With r2SCAN, we obtain for CdMgTe2 (#8) a volume of 34.5 Å³/atom.

With r2SCAN, we obtain for Ga3LiCa (#119) (-1.5% uniaxial strain along [100]) a volume of 19.2 Å³/atom.

With PBEsol, we obtain for Fe10Si (#12) (spins ferromagnetic) a volume of 10.8 Å³/atom.

Calculations on alpha-hexacelsian (Al2BaSi2O8) with PBEsol yield a volume of 14.6 Å³/atom. When Al2BaSi2O8 (P21/c) is measured, the volume is 14.31 Å³/atom (diffraction).